Calculated properties

Calculations on L21 AlCo2Nb (sheared by +4.5% between the [001] and [110] axes) with DFT (r2SCAN) (remark: without LO-TO splitting) yield a highest optical phonon frequency at Γ of 346 cm-1.
Calculations on rhombohedral scandium indium nitride (ScInN2) (#166) (pressure: 5 GPa) with DFT-PBEsol (remark: without LO-TO splitting) yield a highest optical phonon frequency at Γ of 599 cm-1.
Calculations on trigonal Nb2W3Mo4 intermetallic (#164) (-0.5% (0001) biaxial strain) with DFT-PBEsol (remark: without LO-TO splitting) yield a highest optical phonon frequency at Γ of 258 cm-1.
With DFT (r2SCAN), we obtain for monoclinic lead oxide (Pb2O3) (#14) (pressure: 4 GPa) (remark: without LO-TO splitting) a highest optical phonon frequency at Γ of 593 cm-1.
Calculations on BaTiP2O8 (P-3m1) with r2SCAN+D3(BJ) (remark: without LO-TO splitting) yield a highest optical phonon frequency at Γ of 1206 cm-1.
With SevenNet-0 (machine-learned potential), we obtain for tetragonal Ta2SrBaN2S4 (#107) (remark: without LO-TO splitting) a highest optical phonon frequency at Γ of 1063 cm-1.
With bond-order (force field), we obtain for wurtzite CdTe ([0001] axis strained uniaxially by -0.5%) (remark: without LO-TO splitting) a highest optical phonon frequency at Γ of 185 cm-1. In the lab, unstrained CdTe (F-43m) shows a highest zone-centre phonon of 141 cm⁻¹ (Raman scattering).
With PET-OMAD-S (machine-learned potential), we obtain for tetragonal CuSbN2 (#122) (remark: without LO-TO splitting) a highest optical phonon frequency at Γ of 591 cm-1.
Calculations on MgCu2GeTe4 (I-42m) (at 8 GPa) with DFT (r2SCAN) (remark: without LO-TO splitting) yield a highest optical phonon frequency at Γ of 312 cm-1.
With MACE-MPA-0 (machine-learned potential), we obtain for Cu2CdGeSeTe3 (Cm) (+1.5% biaxial strain in the (001) plane) (remark: without LO-TO splitting) a highest optical phonon frequency at Γ of 207 cm-1.
Calculations on D03 GaFe3 with DFT-PBEsol (remark: without LO-TO splitting) yield a highest optical phonon frequency at Γ of 286 cm-1.
Calculations on In5P2As3 (I-4m2) with DFT (r2SCAN) (remark: without LO-TO splitting) yield a highest optical phonon frequency at Γ of 315 cm-1.
Calculations on orthorhombic scandium gallium phosphide (Sc2GaP) (#63) (+1% (001) biaxial strain) with DFT-PBEsol (remark: without LO-TO splitting) yield a highest optical phonon frequency at Γ of 363 cm-1.
Calculations on tetragonal BiIn2Ni4Ti4Sb (#82) (-1.5% (001) biaxial strain) with DFT-PBEsol (remark: without LO-TO splitting) yield a highest optical phonon frequency at Γ of 278 cm-1.
With DFT (r2SCAN), we obtain for ScNb2Mn3 (P4/mmm) (remark: doubtful: the run may have ended in a false, metastable or unconverged electronic or spin state; without LO-TO splitting) a highest optical phonon frequency at Γ of 269 cm-1.
With optPBE-vdW, we obtain for beta-HgS (#216) (+1% (001) biaxial strain) (remark: without LO-TO splitting) a highest optical phonon frequency at Γ of 151 cm-1. Measurements on HgS (F-43m) find a highest zone-centre phonon of 177 cm⁻¹ (film, optical spectra).